DFT results

| Compound | Symmetry | System | measured | Functional | Result |
|---|---|---|---|---|---|
| Ba2YInSe5 | Cmc21 | on the r2SCAN+rVV10 structure | band gap = 2.31 eV (powder, diffuse reflectance) | DD-r²SCANH with spin-orbit coupling | calculated energy band gap 2.37 eV |
| chromium aluminum carbide MAX phase | - | - | - | vdW-DF-cx | V/N 10.9 A^3/atom |